* Cd3Na2SSe3 (R3m): PET-OMAD-S (machine-learned potential) bulk modulus 37 GPa
* GaAl3As2SbP (Pm): LAK calculated widest gap near the Fermi level 1.185 eV, calculated gap between filled and empty levels 1.185 eV
* CN2Ti2V (P3m1), (11-20) facet, thickness t = 5.9 Å: PBEsol calculated band gap 0.0 eV
* rock salt silver chloride (Fm-3m): PBEsol lattice constant a 5.447 Å; vs measured: a = 5.54 Å (sodium chloride structure, 298 K)
* ordered Ga0.5Al1.5O3 (Cm), neutral aluminum vacancy defect (Vac_Al) (site 2 of 3), 30-atom supercell, elemental reference states: LDA (remark: doubtful: it includes the strain energy of another functional's geometry) formation energy 13.1 eV
* YInSc3AlN6 (Cm): PET-OMat-S (machine-learned potential) volume 12 Å³ per atom
* GeMo (P2_13): PBE density of states within about 0.2 eV of the Fermi level 0.721 states/eV per atom
* wurtzite gallium phosphide, (11-20) facet, thickness t = 3.8 Å: PBEsol+D3(BJ) calculated smallest direct gap 1.950 eV; vs measured: GaP (wurtzite, P63mc): band gap 2.13 eV (nanostructure, 4 K)
* MoSSe3Ti (P3m1), neutral selenium vacancy defect (Vac_Se) (site 5 of 6), 36-atom supercell, elemental reference states: PBE+D3(BJ) formation energy 3.3 eV
* AuCu3-type ScIn3 (Pm-3m): PBE density of states within about 0.4 eV of the Fermi level 0.413 states/eV per atom
* Ba2KNa3O8Sn2 (P1): PBEsol energy of mixing from K2BaSnO4 and Na2BaSnO4 in the C2/m structure 10.60 meV/atom
* CaMgH4 (P21/m), (100) surface, 17.3 Å film: LDA ionization energy 5.4 eV
* ScInGa2O6 (P-3m1), Cd substituting for Ga, 1 in 6: AM05 net spin moment of the cell 0.989 μB, largest spin moment on one atom 0.228 μB
* ordered W0.5Mo0.5 (Cmme), (110) facet, thickness t = 6.4 Å: EAM (force field) surface energy 2.8 J/m²
* Cd2S3Te2Zn3 (R3m), neutral tellurium vacancy defect (Vac_Te) (site 2 of 2), 30-atom supercell, elemental reference states: r2SCAN+D3(BJ)-ATM (remark: doubtful: it includes the strain energy of another functional's geometry) formation energy 3.4 eV
* Ga2PAs (P3m1), (11-20) surface, 5.9 Å film: HSE06@PBE electron affinity 4.3 eV
* hexagonal gadolinium chloride, (0001) facet, thickness t = 8.1 Å: r2SCAN (remark: doubtful: it includes the strain energy of another functional's geometry) surface energy 0.1 J/m²
* Ta2Nb3VN6 (P3): BLYP calculated band gap 0.0 eV
* Mo3SnTe8 (Pm), 2D slab, 2 layers thick: PBE+D3(BJ) (remark: doubtful) work function 4.5 eV
* beta-HfNBr (R-3m), sheet, 3 layers: r2SCAN+rVV10 ionization energy 6.4 eV
* C2NbSi (P3m1): PBE (remark: doubtful: it includes the strain energy of another functional's geometry) formation energy 0.0 eV per atom
* ordered Cd0.4Zn0.6S (Cm), gallium dopant on a cadmium site (Ga_Cd) (site 1 of 2), 1 out of 6: PBE lattice constant a 6.849 Å, lattice constant b 3.954 Å, lattice constant c 16.62 Å, change in volume per atom -0.231 %
* AuCuSn2 (Pnnm), (010) facet, thickness t = 7.2 Å: WC (remark: doubtful: it includes the strain energy of another functional's geometry) surface energy 1.0 J/m²
* tungsten disulfide (P6_3/mmc), 2D slab, 3 layers thick: LDA cleavage energy 0.2 J/m²
* TaSn2S5Te, sheet: PBEsol lattice constant a 6.492 Å, lattice constant b 11.11 Å, mean distance to the nearest neighbour 2.503 Å, height between the outermost atoms 3.235 Å, mean distance from Te to its 3 nearest neighbours 2.886 Å
* AlN (F-43m), (110) surface, 18.6 Å film: PBEsol electron affinity 3.0 eV; vs measured: AlN (P63mc): electron affinity 1.9 eV
* ordered PtGe0.5Si0.5 (Pmn2_1), (100) facet, thickness t = 5.5 Å: PBE surface energy 1.2 J/m²
* BiGa2InSb2 (P3m1), (11-20) facet, thickness t = 4.5 Å: PET-OMAD-S (machine-learned potential) surface energy 0.4 J/m²
* IrNb3 (Pm-3n), zirconium dopant on a niobium site (Zr_Nb), 1 out of 24: PBEsol density of states within about 0.4 eV of the Fermi level 0.748 states/eV per atom
* Au3Bi2CuIn2Sn (P3m1): PET-OMAD-S (machine-learned potential) volume 24 Å³ per atom
* C2HfSn (Cm): PET-MAD-S 1.6 (machine-learned potential) volume 16 Å³ per atom
* CoCuSn2 (P-3m1): PBEsol lattice constant a 3.980 Å, lattice constant c 5.037 Å